DFT results

Calculations on GaNi₂Ge₄ (space group P4/mbm, no. 127) with DFT (PBE) yield a volume of 15.8 Å³/atom.
With DFT (PBE), we obtain for PtTe2 (space group P-3m1) a density of states N(E) averaged over approximately EF ± 0.2 eV of 0.428 states/eV per atom.
Calculations on ordered HgS₀.₅Te₀.₅ (space group P3m1, no. 156) with DFT (PBE) (remark: doubtful) yield a VRH shear modulus G of 11.83 GPa, a Hill Young's modulus EH of 32.34 GPa, a stiffness matrix element C11 of 54.95 GPa, a stiffness matrix element C12 of 34.63 GPa, a stiffness matrix element C13 of 29.34 GPa and a stiffness matrix element C33 of 69.68 GPa.
With r2SCAN meta-GGA, we obtain for TaPtSi2 (space group Pmn21) a formation energy per atom of -0.34 eV atom⁻¹.
With DFT (PBEsol), we obtain for wurtzite InSb (space group P63mc) a volume of 34.2 Å³/atom. When InSb (F-43m) is measured, the volume is 34.12 Å³/atom (diffraction).
Calculations on SnInAu (space group Amm2, no. 38) (-1% uniaxial strain along [001]) with PET-OMAD-S (machine-learned potential) yield an E(ε) − E(0) of 0.259 meV atom⁻¹ and a uniaxial stress σ (positive in tension) of -0.344 GPa.
Calculations on YLuSi2O7 (space group C2) with vdW-DF2 yield a hole eff. mass (directional harmonic avg.) of 2.721 m_0.
With DFT (PBEsol), we obtain for ordered Ta₀.₅Nb₀.₅N (space group Imm2, no. 44) (+2.4% biaxial strain in the (001) plane) a lattice constant a of 3.000 Å, a b-axis lattice constant of 5.868 Å, a lattice constant c of 5.009 Å, a mass density of 11.37 g/cm³, an average nearest-neighbor distance of 2.225 Å and a shortest Nb–X distance (X in the first shell) of 2.224 Å.